We ran DFT (LDA) on Ti₂SiGe(010) (#12) (7.3 Å thick film) and found that its E_vac − EF is 4.11 eV.

We ran HSE06@PBE on a sheet of SnO (Pmn21) (2 layers) and found that its theoretical band-gap energy is 2.83 eV. Measurements on SnO (P4/nmm) find an optical gap of 4.2 eV (nanostructure, 1 layer, electron energy-loss onset).

We ran WC on a neutral magnesium antisite on the lithium site in PtMg₂Li (#166) ((111) biaxial strain ε = +2%, 32-atom cell, relative to the pure elements) and found that its ΔEf is 0.30 eV.

We ran DFT-PBE on Ga₅P₃As₂ (#119) and found that its theoretical band-gap energy is 0.95 eV. When GaAs0.4P0.6 (alloy, F-43m) is measured, the band gap is 2.1 eV (300 K).